DFT results

When Ba2UCdO6 (Fm-3m) is calculated with HSE06, the length of lattice vector a is 8.636 Å, the crystallographic density D_x is 7.437 g cm⁻³ and the average nearest-neighbour interatomic distance is 2.276 Å.
When ZrMo₂Se₄Te₂ (Cm) is calculated with r2SCAN+rVV10, the length of lattice vector a is 13.71 Å, the unit-cell parameter b is 3.450 Å, the c lattice constant is 10.53 Å, the crystallographic density D_x is 6.630 g cm⁻³, the average nearest-neighbour interatomic distance is 2.602 Å and the lattice parameter β (conventional cell) is 120.8 degrees.
When VPd₂ (Immm) is calculated with r2SCAN, the length of lattice vector a is 2.720 Å, the unit-cell parameter b is 3.771 Å, the c lattice constant is 8.255 Å, the crystallographic density D_x is 10.35 g cm⁻³, the average nearest-neighbour interatomic distance is 2.680 Å and the smallest first-neighbour distance of palladium is 2.679 Å. In the lab, it shows a = 2.75, b = 3.751, c = 8.25 Å (diffraction, on the paper's own axes).
When TiVRh (P2/c) (at 5 GPa) is calculated with r2SCAN, the length of lattice vector a is 6.019 Å, the unit-cell parameter b is 6.122 Å, the c lattice constant is 9.608 Å, the crystallographic density D_x is 7.978 g cm⁻³, the average nearest-neighbour interatomic distance is 2.526 Å and the smallest first-neighbour distance of titanium is 2.530 Å.
We ran rev-vdW-DF2 on GeSb₂SeTe₃ (Pm) (-2% biaxial strain in the (001) plane) and found that its length of lattice vector a is 7.139 Å, its unit-cell parameter b is 4.135 Å, its c lattice constant is 14.16 Å, its crystallographic density D_x is 6.276 g cm⁻³, its average nearest-neighbour interatomic distance is 2.908 Å and its smallest first-neighbour distance of antimony is 2.957 Å.
When Cs₄Ca₂Cl₄IBr₃ (Amm2) (+0.5% uniaxial strain along [010]) is calculated with HSE06, the length of lattice vector a is 7.704 Å, the unit-cell parameter b is 7.759 Å, the c lattice constant is 18.55 Å, the crystallographic density D_x is 3.355 g cm⁻³, the average nearest-neighbour interatomic distance is 3.080 Å and the smallest first-neighbour distance of chlorine is 2.730 Å.
When TiNi₄Zn₂Ge (P4/mmm) (P4/mmm order with 67% unlike pairs) is calculated with r2SCAN, the length of lattice vector a is 4.243 Å, the c lattice constant is 5.376 Å, the crystallographic density D_x is 8.340 g cm⁻³ and the average nearest-neighbour interatomic distance is 2.504 Å.
When TaPt₂Se₃Te₃ (P3m1) is calculated with r2SCAN+rVV10, the length of lattice vector a is 3.797 Å, the c lattice constant is 17.66 Å, the crystallographic density D_x is 8.967 g cm⁻³ and the average nearest-neighbour interatomic distance is 2.620 Å.
We ran r2SCAN on MoWSi₄ (P4/nmm) (+2% biaxial strain in the (001) plane) and found that its length of lattice vector a is 3.273 Å, its c lattice constant is 15.52 Å, its crystallographic density D_x is 7.829 g cm⁻³, its average nearest-neighbour interatomic distance is 2.570 Å, its smallest first-neighbour distance of molybdenum is 2.600 Å and its longest Mo bond length in the first coordination shell is 2.644 Å.
We ran r2SCAN on Ti₅WRu₄ (P4/mmm) (at 2 GPa) and found that its length of lattice vector a is 3.069 Å, its c lattice constant is 15.54 Å, its crystallographic density D_x is 9.388 g cm⁻³, its average nearest-neighbour interatomic distance is 2.657 Å, its smallest first-neighbour distance of tungsten is 2.717 Å and its longest W bond length in the first coordination shell is 3.195 Å.
When Y₂Pt₂In (P4/mbm) (+1.5% biaxial strain in the (001) plane) is calculated with r2SCAN, the length of lattice vector a is 7.882 Å, the c lattice constant is 3.590 Å, the crystallographic density D_x is 10.17 g cm⁻³, the average nearest-neighbour interatomic distance is 2.915 Å, the smallest first-neighbour distance of yttrium is 2.870 Å and the longest Y bond length in the first coordination shell is 2.980 Å.
When a sheet of ZrSnSSe₃ (+2% uniaxial strain in its plane, at right angles to a shortest lattice vector) is calculated with r2SCAN, the length of lattice vector a is 3.756 Å, the unit-cell parameter b is 6.840 Å, the average nearest-neighbour interatomic distance is 2.577 Å, the vertical distance between the top and bottom atoms is 3.138 Å, the smallest first-neighbour distance of tin is 2.592 Å and the longest Sn bond length in the first coordination shell is 3.258 Å.
We ran r2SCAN on CaZn3In (I4mm) and found that its length of lattice vector a is 4.287 Å, its c lattice constant is 11.25 Å, its crystallographic density D_x is 5.637 g cm⁻³, its average nearest-neighbour interatomic distance is 2.693 Å, its smallest first-neighbour distance of zinc is 2.516 Å and its longest Zn bond length in the first coordination shell is 3.031 Å.
We ran PBEsol on CrHfF6 (I4/mmm) (at 3 GPa) and found that its length of lattice vector a is 5.581 Å, its c lattice constant is 8.375 Å, its crystallographic density D_x is 4.385 g cm⁻³, its average nearest-neighbour interatomic distance is 1.960 Å, its smallest first-neighbour distance of chromium is 1.960 Å and its longest Cr bond length in the first coordination shell is 1.960 Å.
When Ti₄AgAl₅ (P4/mmm) (+2.4% uniaxial strain along [001]) is calculated with r2SCAN, the length of lattice vector a is 2.815 Å, the c lattice constant is 20.46 Å, the crystallographic density D_x is 4.448 g cm⁻³, the average nearest-neighbour interatomic distance is 2.815 Å, the smallest first-neighbour distance of silver is 2.815 Å and the longest Ag bond length in the first coordination shell is 2.870 Å.
When Sc₃TiSn₂N₂ (P3m1) is calculated with r2SCAN, the length of lattice vector a is 3.246 Å, the c lattice constant is 14.22 Å, the crystallographic density D_x is 5.733 g cm⁻³ and the average nearest-neighbour interatomic distance is 2.401 Å.
We ran HSE06 on CsRb₂MnO₄ (I4̄2m) (at 1 GPa) and found that its length of lattice vector a is 6.681 Å, its c lattice constant is 7.602 Å, its crystallographic density D_x is 4.138 g cm⁻³, its average nearest-neighbour interatomic distance is 2.129 Å, its smallest first-neighbour distance of cesium is 3.164 Å and its longest Cs bond length in the first coordination shell is 3.843 Å.
We ran r2SCAN+rVV10 on Pb₃Zn₂S₅ (R3m) and found that its length of lattice vector a is 3.974 Å, its c lattice constant is 53.01 Å, its crystallographic density D_x is 6.272 g cm⁻³ and its average nearest-neighbour interatomic distance is 2.513 Å.
When AlSeCl (Pmmn) (at 0.5 GPa) is calculated with HSE06+D3, the length of lattice vector a is 3.462 Å, the unit-cell parameter b is 5.129 Å, the c lattice constant is 7.262 Å, the crystallographic density D_x is 3.642 g cm⁻³, the average nearest-neighbour interatomic distance is 2.394 Å and the smallest first-neighbour distance of chlorine is 2.353 Å. Experimentally, AlSeCl (monoclinic, P21/m) at ambient pressure has a density of 2.43 g/cm³.
We ran r2SCAN on B2 cobalt monosilicide and found that its length of lattice vector a is 2.762 Å, its crystallographic density D_x is 6.856 g cm⁻³, its average nearest-neighbour interatomic distance is 2.392 Å, its smallest first-neighbour distance of cobalt is 2.392 Å and its longest Co bond length in the first coordination shell is 2.392 Å. In the lab, CoSi (FeSi type, P213) shows a density of 6.571 g/cm³ (X-ray).
When calcium dicarbide (I4/mmm) (+3% biaxial strain in the (001) plane) is calculated with PBEsol, the length of lattice vector a is 3.940 Å, the c lattice constant is 6.320 Å, the crystallographic density D_x is 2.170 g cm⁻³, the average nearest-neighbour interatomic distance is 1.684 Å, the smallest first-neighbour distance of carbon is 1.262 Å and the longest C bond length in the first coordination shell is 1.262 Å. When unstrained CaC2 (I, tetragonal, I4/mmm) is measured, a = 3.89, c = 6.38 Å. When unstrained CaC2 (I4/mmm) is measured, the density is 2.22 g/cm³ (specific gravity).
When W₃ZrS₇Te (P3m1) (-1.6% biaxial strain in the (0001) plane) is calculated with r2SCAN+D3(BJ), the length of lattice vector a is 3.249 Å, the c lattice constant is 25.28 Å, the crystallographic density D_x is 7.147 g cm⁻³, the average nearest-neighbour interatomic distance is 2.462 Å, the smallest first-neighbour distance of sulfur is 2.403 Å and the longest S bond length in the first coordination shell is 2.502 Å.
When HgGeSe (Pmn2₁) (+1.2% biaxial strain in the (001) plane) is calculated with PBEsol, the length of lattice vector a is 3.789 Å, the unit-cell parameter b is 7.194 Å, the c lattice constant is 5.553 Å, the crystallographic density D_x is 7.727 g cm⁻³, the average nearest-neighbour interatomic distance is 2.738 Å and the smallest first-neighbour distance of germanium is 2.599 Å.
When Ge₇S₂SeTe₄ (R3m) is calculated with r2SCAN, the length of lattice vector a is 4.038 Å, the c lattice constant is 75.03 Å, the crystallographic density D_x is 5.465 g cm⁻³, the average nearest-neighbour interatomic distance is 2.705 Å, the smallest first-neighbour distance of germanium is 2.576 Å and the longest Ge bond length in the first coordination shell is 3.277 Å.
We ran r2SCAN+rVV10 on As₂Ga₂S₃Te₃ (R3m) (+0.5% biaxial strain in the (0001) plane) and found that its length of lattice vector a is 3.799 Å, its c lattice constant is 56.25 Å, its crystallographic density D_x is 5.444 g cm⁻³, its average nearest-neighbour interatomic distance is 2.652 Å, its smallest first-neighbour distance of sulfur is 2.451 Å and its longest S bond length in the first coordination shell is 2.779 Å.
We ran r2SCAN on TiTa₆Nb₂ (P3̄m1) and found that its length of lattice vector a is 4.650 Å, its c lattice constant is 8.624 Å, its crystallographic density D_x is 13.56 g cm⁻³ and its average nearest-neighbour interatomic distance is 2.826 Å.
We ran r2SCAN+D3(BJ) on C8H28F6N2O4V2 (P-1) (at 0.5 GPa) and found that its length of lattice vector a is 6.857 Å, its unit-cell parameter b is 7.938 Å, its c lattice constant is 8.803 Å, its crystallographic density D_x is 1.726 g cm⁻³, its average nearest-neighbour interatomic distance is 1.208 Å and its smallest first-neighbour distance of hydrogen is 0.985 Å. In experiments on C8H28F6N2O4V2 (P-1), a = 7.012, b = 8.119, c = 9.047 Å (single crystal, single-crystal X-ray diffraction, on the paper's own axes).
We ran r2SCAN on rokühnite (H₄FeO₂Cl₂) (+1.5% uniaxial strain along [001]) and found that its length of lattice vector a is 7.186 Å, its unit-cell parameter b is 8.611 Å, its c lattice constant is 3.639 Å, its crystallographic density D_x is 2.424 g cm⁻³, its average nearest-neighbour interatomic distance is 1.374 Å and its smallest first-neighbour distance of iron is 2.067 Å. Experiment gives H4FeO2Cl2 (C2/m) a = 7.352, b = 8.561, c = 3.637 Å (298 K, X-ray powder diffraction, on the paper's own axes). Experiment gives unstrained H4FeO2Cl2 (C2/m) a density of 2.358 g/cm³.
When LaTlSeTe (R3m) is calculated with HSE06, the length of lattice vector a is 4.534 Å, the c lattice constant is 23.81 Å, the crystallographic density D_x is 6.461 g cm⁻³ and the average nearest-neighbour interatomic distance is 3.168 Å.
We ran r2SCAN on SrCaO₄ (C2/m) and found that its length of lattice vector a is 6.164 Å, its unit-cell parameter b is 4.787 Å, its c lattice constant is 5.630 Å, its crystallographic density D_x is 3.836 g cm⁻³, its average nearest-neighbour interatomic distance is 1.810 Å and its lattice parameter β (conventional cell) is 92.47 degrees.
When L12 FePt₃ (Pm3̄m) (at 5 GPa) is calculated with r2SCAN (remark: not the ground state), the length of lattice vector a is 3.865 Å, the crystallographic density D_x is 18.43 g cm⁻³, the average nearest-neighbour interatomic distance is 2.733 Å, the smallest first-neighbour distance of platinum is 2.733 Å, the longest Pt bond length in the first coordination shell is 2.733 Å and the volume change is -1.930 %. When FePt3 (cP4, Pm-3m) at ambient pressure is measured, a = 3.9 Å. When FePt3 (isoferroplatinum, Pm-3m) at ambient pressure is measured, the density is 18.42 g/cm³ (calculated from X-ray cell).
When Cd₅S₃SeTe (R3m) (at 4 GPa) is calculated with r2SCAN, the length of lattice vector a is 3.904 Å, the c lattice constant is 48.36 Å, the crystallographic density D_x is 6.750 g cm⁻³, the average nearest-neighbour interatomic distance is 2.743 Å, the smallest first-neighbour distance of cadmium is 2.701 Å and the longest Cd bond length in the first coordination shell is 2.947 Å.